{"compound": "NiZnAs2Te2", "space_group": "Pmn21", "method": "GGA-PBEsol", "ΔEf [eV/atom]": -0.1}
{"compound": "AlBSb2", "space_group": "R3m", "system": "Zn substituting for B, 1 in 7", "method": "r²SCAN", "energy of substitution [eV]": -1.8}
{"compound": "Bi4SeS4Te", "space_group": "Cm", "method": "GGA-PBE", "remark": "doubtful: it includes the strain energy of another functional's geometry", "formation energy referenced to the C2/m phases of Bi4Se5Te and Bi4S5Te [meV/atom]": 1.790}
{"compound": "LuFe2", "space_group": "Fd-3m", "system": "Cu_Fe center, 1 in 16", "method": "GGA-PBEsol", "energy of substitution [eV]": 0.3}
{"compound": "SrCaHfRuO6", "space_group": "I-4", "method": "GGA-PBE", "N(E) within ~0.4 eV of EF [states/eV per atom]": 0.287, "spin polarization ratio near the Fermi energy [%]": -75.98, "maximum local spin moment [μB]": 1.243}
{"compound": "Zr5Al2C3", "space_group": "C2/m", "method": "GGA-PBE", "N(E) within ~0.4 eV of EF [states/eV per atom]": 0.345}
{"compound": "tungstenite (tungsten(IV) sulfide)", "space_group": "P63/mmc", "system": "sheet, 4 layers", "method": "rev-vdW-DF2", "CBM depth below vacuum [eV]": 4.3, "observed": "WS2 (R3m): electron affinity 3.62 eV (film, 1 layer, inverse photoemission with UPS)"}
{"compound": "1T-hafnium(IV) telluride", "space_group": "P-3m1", "system": "Lu_Hf center, 11.1% Lu", "method": "r2SCAN+D3(BJ)", "cell parameter a [Å]": 3.990, "lattice constant c [Å]": 6.712, "mean distance between the dopant and its 6 nearest neighbours [Å]": 2.965, "change in average atomic volume [%]": 0.455}
{"compound": "body-centered cubic columbium", "system": "(110)-oriented surface, 11.7 Å film", "method": "r²SCAN", "work function Φ [eV]": 4.6, "observed": "work function 4.63 eV ((110) face)"}
{"compound": "copper(II) diselenite", "space_group": "P-1", "system": "Bi_Cu center, 1 in 4", "method": "PBEsol+U", "remark": "doubtful: the moment doesn't fit the electron count, so bands are partly filled on this k-mesh", "net magnetic moment of the simulation cell (spin only) [μB]": 0.619, "maximum local spin moment [μB]": 0.448}
{"compound": "Ca2Cd2AlAs", "space_group": "P-6", "system": "Ge_As center (next to 3 Ca and 6 Cd), 1 in 6", "method": "GGA-PBEsol", "remark": "doubtful", "energy of substitution [eV]": 0.4}
{"compound": "Ba2HfO4", "space_group": "I4/mmm", "method": "GGA-PBEsol", "computed Eg [eV]": 3.3}
{"compound": "L10 NiCu", "system": "(110)-oriented surface, 3.4 Å film", "method": "DFT-LDA", "remark": "doubtful", "N(E) within ~0.2 eV of EF [states/eV per atom]": 1.786}
{"compound": "orthorhombic distrontium germanide", "system": "(110)-oriented surface, 8.8 Å film", "method": "PBE+D3(BJ)", "work function Φ [eV]": 1.5}
{"compound": "CaCl2", "space_group": "Fm-3m", "method": "r²SCAN", "cell volume per atom [A^3/atom]": 25, "observed": "CaCl2 (Pnnm): volume 28.09 Å³/atom (diffraction)"}
{"compound": "TlIn", "space_group": "Imma", "system": "(110) surface, 8.4 Å film", "method": "GGA-PBE", "surface energy γ [J/m2]": 0.3}
{"compound": "cubic dititanium carbide", "system": "(001)-oriented surface, 6.5 Å film", "method": "r²SCAN", "remark": "doubtful: it includes the strain energy of another functional's geometry", "surface energy γ [J/m2]": 2.1}
{"compound": "Ta3Mo3N4", "space_group": "P4mm", "system": "(110)-oriented surface, 8.6 Å film", "method": "GGA-PBE", "surface energy γ [J/m2]": 2.0}
{"compound": "monoclinic InGaO3", "space_group": "C2/m", "method": "TPSS", "remark": "doubtful: it includes the strain energy of another functional's geometry", "ΔEf [eV/atom]": -1.8}
{"compound": "magnesium monoxide", "system": "(110) film, about 10 Å thick", "method": "RPBE", "E_vac − E_VBM [eV]": 4.5}
{"compound": "WMo2S4Te2", "system": "sheet", "method": "GGA-PBEsol", "avg. NN distance rNN [Å]": 2.454, "z_max − z_min of the atomic positions [Å]": 3.931, "cell parameter a [Å]": 3.259, "unit cell dimension b [Å]": 16.72, "mean interatomic distance between tellurium and its 3 nearest neighbouring atoms [Å]": 2.704}
{"compound": "InBi", "space_group": "P4/nmm", "system": "(001) surface, 14.7 Å film", "method": "DFT-LDA", "remark": "doubtful", "N(E) within ~0.2 eV of EF [states/eV per atom]": 0.349}
{"compound": "Al3As2Sb", "space_group": "P3m1", "system": "(11-20)-oriented surface, 4.1 Å film", "method": "vdW-DF2", "CBM depth below vacuum [eV]": 3.5}
{"compound": "α-elemental tantalum", "method": "DFT-LDA", "N(E) within ~0.2 eV of EF [states/eV per atom]": 1.323, "Fermi velocity averaged over the Fermi surface [10⁵ m/s]": 6.103}